First-principles data

1. ZrSnPtS6 (P3m1, no. 156): r²SCAN+rVV10 (remark: without LO-TO splitting) highest Γ-point phonon frequency 367 1/cm
2. Sn4SiGe3 (Cm, no. 8), ε_[001] = +0.5%, uniaxial: SevenNet-0+D3(BJ) (machine-learned potential) (remark: without LO-TO splitting) highest Γ-point phonon frequency 320 1/cm
3. MoAlO4 (Cmmm, no. 65): DFT (PBEsol) (remark: without LO-TO splitting) highest Γ-point phonon frequency 843 1/cm
4. Ba2CaPbSe4 (P2/m, no. 10), cell parameters taken from Ba2CaPbTe4: DFT (r2SCAN) (remark: without LO-TO splitting) highest Γ-point phonon frequency 141 1/cm
5. Na2Se (P-3m1, no. 164): hybrid DFT (HSE06) (remark: without LO-TO splitting) highest Γ-point phonon frequency 186 1/cm
6. L12 TiIr3, at p = 20 GPa: DFT (r2SCAN) (remark: without LO-TO splitting) highest Γ-point phonon frequency 246 1/cm
7. BaSi2 (P6/mmm, no. 191): hybrid DFT (HSE06) (remark: without LO-TO splitting) highest Γ-point phonon frequency 450 1/cm [measured: BaSi2 (orthorhombic, Pnma): highest zone-centre phonon = 486 cm⁻¹ (film, Raman microscopy)]
8. AgTlSe (Pnma, no. 62), biaxial ε∥ = -1.6%, (010) plane: DFT (PBEsol) (remark: without LO-TO splitting) highest Γ-point phonon frequency 164 1/cm
9. Ga5PAsSb3 (R3m, no. 160): DFT (PBEsol) (remark: without LO-TO splitting) highest Γ-point phonon frequency 342 1/cm
10. PdLiIn2 (Fm-3m, no. 225): HSE12s (remark: without LO-TO splitting) highest Γ-point phonon frequency 320 1/cm
11. RbGaO2 (I-42d, no. 122): DFT (PBEsol) (remark: without LO-TO splitting) highest Γ-point phonon frequency 760 1/cm
12. YHf2N3 (P-3m1), -1% uniaxial strain along [0001]: DFT (PBEsol) (remark: without LO-TO splitting) highest Γ-point phonon frequency 539 1/cm
13. Ta2Nb7 (C2/m, no. 12): DFT (r2SCAN) (remark: without LO-TO splitting) highest Γ-point phonon frequency 196 1/cm
14. Mg5SSe4 (I4/mmm): hybrid DFT (HSE06) (remark: without LO-TO splitting) highest Γ-point phonon frequency 325 1/cm
15. AlInGa2N2As2 (Pm), +4.5% biaxial strain in the (001) plane, other dimensions held: PET-OMat-S (machine-learned potential) (remark: without LO-TO splitting) highest Γ-point phonon frequency 486 1/cm
16. InGaAt6 (C2, no. 5): rVV10 (remark: without LO-TO splitting) highest Γ-point phonon frequency 143 1/cm
17. SrCuTeF (P4/nmm, no. 129), ε_[100] = -2.4%, uniaxial: DFT (r2SCAN) (remark: without LO-TO splitting) highest Γ-point phonon frequency 285 1/cm
18. CsKSb2SSe3 (P1): DFT (PBEsol) (remark: without LO-TO splitting) highest Γ-point phonon frequency 317 1/cm
19. YAu2Si2 (I4/mmm, no. 139): optPBE-vdW (remark: without LO-TO splitting) highest Γ-point phonon frequency 471 1/cm
20. BaPdGe3 (I4mm, no. 107), at p = 1 GPa: hybrid DFT (HSE06) (remark: without LO-TO splitting) highest Γ-point phonon frequency 197 1/cm
21. BiNbO4 (C2/c, no. 15), biaxial ε∥ = +2%, (001) plane: MACE-MPA-0 (machine-learned potential) (remark: without LO-TO splitting) highest Γ-point phonon frequency 718 1/cm [measured: unstrained BiNbO4 (Pnna): highest zone-centre phonon = 894 cm⁻¹ (powder, Raman scattering at room temperature)]
22. PbHgBr2I2 (C2/m, no. 12): vdW-DF3-opt2 (remark: without LO-TO splitting) highest Γ-point phonon frequency 123 1/cm
23. Al5P2As2Bi (R3m, no. 160): optB88-vdW (remark: without LO-TO splitting) highest Γ-point phonon frequency 427 1/cm
24. AuAsO2 (P2_1/m, no. 11), biaxial ε∥ = +0.8%, (001) plane: DFT (PBEsol) (remark: without LO-TO splitting) highest Γ-point phonon frequency 635 1/cm